First-principles data

With PBEsol+SOC, we obtain for Ru5NiGe3Si3 (Imm2) a density of states within about 0.4 eV of the Fermi level of 0.433 states/eV per atom.
Calculations on Ga6PNAs3Sb (Cm, No. 8) (+1% biaxial strain in the (010) plane, other dimensions held) with PBEsol yield a density of states within about 0.4 eV of the Fermi level of 0.091 states/eV per atom.
Calculations on TaNbCN (Cm, No. 8) (Cm order with 62% unlike pairs) with PBE yield a density of states within about 0.4 eV of the Fermi level of 0.504 states/eV per atom and an energy relative to the Cm order with 75% unlike pairs of -0.645 meV/atom.
With r2SCAN+rVV10, we obtain for Mo2SbTe3 (P3m1) a density of states within about 0.4 eV of the Fermi level of 0.701 states/eV per atom.
Calculations on TaMo3As4 (Cmc2_1, No. 36) (+6.75% shear strain between [001] and [010]) with SCAN yield a density of states within about 0.4 eV of the Fermi level of 0.543 states/eV per atom.
With PBEsol, we obtain for Ga3B3N5As (P3m1, No. 156) (-0.8% biaxial strain in the (0001) plane) (remark: doubtful) a density of states within about 0.4 eV of the Fermi level of 0.110 states/eV per atom.
Calculations on W3MoSi8 (P2/m, No. 10) (+1.5% biaxial strain in the (010) plane) with PBEsol yield a density of states within about 0.4 eV of the Fermi level of 0.145 states/eV per atom, an energy relative to the unstrained cell of 10.38 meV/atom and a mean in-plane stress, positive in tension of 8.041 GPa.
Calculations on NbPt2Ta3 (Pmc2_1, No. 26) with r²SCAN yield a density of states within about 0.4 eV of the Fermi level of 0.652 states/eV per atom.
With LDA, we obtain for Ru2NiAl3 (Pmmm, No. 47) a density of states within about 0.4 eV of the Fermi level of 0.371 states/eV per atom.
With PBE, we obtain for ZrTiV4Si12 (P2, No. 3) a density of states within about 0.4 eV of the Fermi level of 0.367 states/eV per atom.
With GFN1-xTB (tight binding), we obtain for W6ZnSiSe6 (P-6, No. 174) (+2.25% uniaxial strain along [0001], other dimensions held) a density of states within about 0.4 eV of the Fermi level of 0.124 states/eV per atom, an energy relative to the unstrained cell of 9.899 meV/atom and a uniaxial stress, positive in tension of 6.795 GPa.
With PW91, we obtain for ZrTaNb4N6 (P3m1) (at 15 GPa) a density of states within about 0.4 eV of the Fermi level of 0.422 states/eV per atom.
Experiment gives unstrained ScMn6Ge6 (P6/mmm) an ordered moment of 1.94 μB (for Mn, 300 K, neutron powder diffraction). Calculations on ScMn6Ge6 (P6/mmm, No. 191) (+3% uniaxial strain along [1-100]) with PBE yield a density of states within about 0.4 eV of the Fermi level of 0.534 states/eV per atom, a spin polarisation near the Fermi level of 2.73 %, a largest spin moment on one atom of 2.068 μB, an energy relative to the unstrained cell of 9.254 meV/atom and a uniaxial stress, positive in tension of 6.792 GPa.
With PBEsol, we obtain for Ti6NbN7 (R-3m, No. 166) a density of states within about 0.4 eV of the Fermi level of 0.430 states/eV per atom.
With LDA, we obtain for NbMoTiVO8 (Cm, No. 8) a density of states within about 0.4 eV of the Fermi level of 0.466 states/eV per atom and a spin polarisation near the Fermi level of 25.43 %.
With r²SCAN, we obtain for Ta5NbN6 (Cm, No. 8) (+1% uniaxial strain along [100]) (remark: doubtful) a density of states within about 0.4 eV of the Fermi level of 0.102 states/eV per atom.
Calculations on TaGeSi (P4mm) (on the lattice of WGeSi) with LDA yield a density of states within about 0.4 eV of the Fermi level of 0.265 states/eV per atom.
With LDA, we obtain for Mn4Ni3Pd (Im-3m, No. 229) (+1% biaxial strain in the (111) plane) a density of states within about 0.4 eV of the Fermi level of 0.879 states/eV per atom, a largest spin moment on one atom of 3.095 μB, an energy relative to the unstrained cell of 2.617 meV/atom and a mean in-plane stress, positive in tension of 3.940 GPa.
In experiments on unstrained CuMnSb (cubic half-Heusler, F-43m), the ordered moment is 3.95 μB (for Mn). With PBEsol, we obtain for CuMnSb (I-4m2, No. 119) (-4.5% uniaxial strain along [100], other dimensions held) a density of states within about 0.4 eV of the Fermi level of 0.435 states/eV per atom, a largest spin moment on one atom of 3.735 μB, an energy relative to the unstrained cell of 17.91 meV/atom and a uniaxial stress, positive in tension of -7.043 GPa.
With PBE+D3(BJ), we obtain for Hf2ZrNbS8 (P-3m1) a density of states within about 0.4 eV of the Fermi level of 0.215 states/eV per atom.
With PBE, we obtain for SnGe3 (Cm) a density of states within about 0.4 eV of the Fermi level of 0.106 states/eV per atom.
With TPSS, we obtain for PtSi5C5Sn (P3m1, No. 156) a density of states within about 0.4 eV of the Fermi level of 0.117 states/eV per atom.
Calculations on IrIn6Si2O8 (Fm-3m, No. 225) with PBE (remark: doubtful) yield a density of states within about 0.4 eV of the Fermi level of 0.140 states/eV per atom.
Calculations on Cr2MoN3 (P-62m, No. 189) (P-62m order with 42% unlike pairs) with PBE (remark: doubtful) yield a density of states within about 0.4 eV of the Fermi level of 0.685 states/eV per atom, a spin polarisation near the Fermi level of 11.18 %, a largest spin moment on one atom of 0.967 μB and an energy relative to the P-62m order with 50% unlike pairs of -0.334 meV/atom.